Computed values

Compound, Symmetry, System, Method, Remark, Result, experiment
rock-salt YSb, #225, -, CHGNet 0.3.0 (machine-learned potential), -, mean atomic volume 30.0 Å^3/atom, volume = 29.28 Å³/atom (diffraction)
In4Ga3P5As2, R3m, -, PBEsol, -, ΔHf -0.25 eV/atom, -
SrAl3Ga, #22, -, PBE+D3(BJ), -, DOS near EF (about ±0.4 eV) 0.251 states/eV per atom, -
cubic K2PtBr6, Fm-3m, -, GW (G0W0@PBEsol), -, calculated minimum direct band gap 2.902 eV, -
Ta6NbC7, R-3m, +2% biaxial strain in the (0001) plane, SCAN, -, mean atomic volume 11.3 Å^3/atom, -
Sb4SSe3I4, #6, -, PET-MAD-S 1.6+D3(BJ) (machine-learned potential), -, ΔHf -0.50 eV/atom, -
marcasite-type RuAs2, Pnnm, +0.8% biaxial strain in the (001) plane, MACE-MPA-0 (machine-learned potential), without LO-TO splitting, highest Γ-point phonon frequency 250 cm^-1, -
Sn2SSe3, #156, -, PBE+D3(BJ), -, conduction-band effective mass 0.29 m_e, -
Hf4SSe7, Cm, +1.2% biaxial strain in the (100) plane, LAK, -, calculated bandgap 0.83 eV, -
WMoS4, #164, +0.5% biaxial strain in the (0001) plane, PBE+D3(BJ), -, calculated bandgap 0.78 eV, "unstrained WMoS4 (alloy, P63/mmc): band gap = 1.4 eV (photoluminescence at ambient conditions)"
Ta2O5, C2/m, +2% biaxial strain in the (100) plane, PBE, -, conduction-band effective mass 0.72 m_e, -
Fe3Co4Ni5, #25, +1.8% shear strain between [001] and [010], EAM (force field), -, E(ε) − E(0) 1.191 meV atom⁻¹; shear stress σs 1.935 GPa, -